First-principles data

K3NaV2O7 (space group C2/m, No. 12); r²SCAN+rVV10; total magnetic moment per atom 0.00 μB/atom
BaHgS2 (space group R-3m, No. 166); r²SCAN+rVV10; ΔHf -1.27 eV atom⁻¹
SrO2 (strontium dioxide) (space group I4/mmm, No. 139); r²SCAN+rVV10; cell volume per atom 13.7 A^3/atom; vs experiment: volume 13.76 Å³/atom (diffraction)
LiAlBr4 (lithium aluminum tetrabromide) (space group I-4, No. 82); hybrid DFT (HSE06); calculated Eg 5.77 eV
Li2LaAl4 (space group R-3m, No. 166); DFT (r2SCAN); ΔHf -0.32 eV atom⁻¹
PbLaO2Cl (space group P21/m, No. 11); DFT (r2SCAN); cell volume per atom 22.9 A^3/atom
K2CaBeF6 (space group Fm-3m, No. 225); DFT (r2SCAN); ΔHf -3.45 eV atom⁻¹
BaPtSn (space group P-6m2, No. 187), wavelength: 532, thickness: 10; DFT (PBEsol); C* value in CIELAB colour space 15; flat-surface absorptance averaged over the solar spectrum 44 %; T_vis (daylight, 10 nm thick film) 54 %; width of the photon-energy range with indefinite permittivity 0.00 eV; variation of reflectance R with polarisation at 532 nm 33 points
LaAlSi2 (space group P-3m1); DFT (r2SCAN); maximum zone-center phonon frequency without the nonanalytic correction 381 1/cm; lowest optical phonon frequency 83 1/cm; RMS phonon frequency 238 1/cm
TlTa2Se4 (space group P-3m1); phonons alone in PBEsol, at 300 K; electronic mean free path ℓ at T = 300 K 2.8 nm
RbNaPb2O3 (space group R32, No. 155); hybrid DFT (HSE06); cell volume per atom 22.1 A^3/atom
TlTaOI4 (space group C2/m, No. 12); r²SCAN+rVV10; lowest optical phonon frequency -44 1/cm; highest phonon frequency at Γ with the non-analytical term correction 551 1/cm
YbRu2As2 (space group I4/mmm, No. 139); phonons alone in r²SCAN, at 300 K; electron MFP at 300 K from r²SCAN 11.1 nm
NaLaTi2O6 (sodium lanthanum titanate) (space group R32, No. 155); DFT (r2SCAN); cell volume per atom 11.5 A^3/atom
CaMgCd (space group P-6m2, No. 187); DFT (r2SCAN); ΔHf -0.22 eV atom⁻¹
BiF4 (space group Cmce, No. 64); r²SCAN+rVV10; ΔHf -2.15 eV atom⁻¹